Within r²SCAN, orthorhombic CuLiO2 (space group Pnma, no. 62) is found to have a calculated band gap of 0.83 eV.

Within r²SCAN+rVV10, against HSE06's band edges, the point defect H_{i} in β-SSn (space group Cmcm, no. 63) is found to have a formation energy of interstitial H⁺ at the valence-band top of 1.21 eV.

Within OFR2, Rh2Ti2V2N3 (space group P-3m1) is found to have a formation energy of -1.22 eV per atom.

Ga on Ge's site in AgAlGe2S4 (space group P21/c) was studied in the study of a defect (r²SCAN+rVV10, against HSE06's band edges), where its dopant's formation energy in mid-gap equals 0.99 eV.

Na2SiB3 (space group R-3m) was studied in r²SCAN, where its shear modulus equals 44 GPa and its Young's modulus equals 104 GPa.

Within r²SCAN, WMo2Ni3Pd3 (space group Pmmn) is found to have a formation energy of -0.02 eV per atom.

A (101) slab of tetragonal Ge2SiVW4 (space group I4/mcm, no. 140) was studied in GGA-PBEsol, where its surface energy equals 2.32 J/m².

Within r²SCAN+rVV10, a (110) slab of tetragonal Cd2PbTe4 (space group I-42m, no. 121) (remark: perhaps lowered by a distortion) is found to have a surface energy of 0.32 J/m².

Within r²SCAN, a (010) slab of orthorhombic C3GeSi2 (space group Cmc2_1, no. 36) is found to have an ionization energy of 5.54 eV.

Within r²SCAN, orthorhombic CoGe3 (space group Cmce, no. 64) (remark: the magnetic order is undecided) is found to have a magnetic moment of 0.00 μB per atom.

Within HSE, cubic Mg3NSb (space group Pm-3m, no. 221) is found to have a calculated least direct gap of 1.56 eV and a calculated band gap with spin-orbit coupling of 1.26 eV. As measured, Mg3NSb (Pm-3m) has a smallest direct gap of 1.3 eV (film, 295 K, optical absorption onset).

Interstitial H in Mg2BiI (space group I-42d) was studied in the study of a defect (r²SCAN+rVV10, against HSE06's band edges), where its defect's formation energy in mid-gap, under the growth that favours it equals 1.16 eV.